compound; symmetry; functional; remark; max. atomic moment [μB]; magnetization [T]; magnitude of the spin polarisation of the Fermi-level density of states [%]; lowest energy among non-FM spin configurations, referenced to FM [meV per magnetic atom]; experiment
MnNiCu; Imm2; r2SCAN; -; 3.66; 0.00; 0.0; -40; -
EuRu2As2; I4/mmm, no. 139; r2SCAN; -; 6.82; 0.86; 32; 11; saturation moment per atom = 1.352 μB (polycrystal, 2 K, SQUID magnetometry in 10 kOe)
ThUSi; P21/m, no. 11; r2SCAN; -; 1.70; 0.33; 35; 14.1; -
DyAcSi; Pnma, no. 62; r2SCAN; 4f moments left out; 0.26; 0.00; 0.0; -89; -
rutile CrO2; P42/mnm; r²SCAN+U; -; 1.91; 0.82; 100; 167; saturation magnetisation = 0.647 T (298 K)
ZrTiGe; I4/mmm; r²SCAN+rVV10; -; 0.75; 0.00; 0.0; -10; -
Ba2RhPt; P-3m1, no. 164; r2SCAN; -; 0.47; 0.00; 0.0; -7.9; -
Gd2CI; R-3m; r2SCAN; -; 7.06; 1.81; 16; 8; -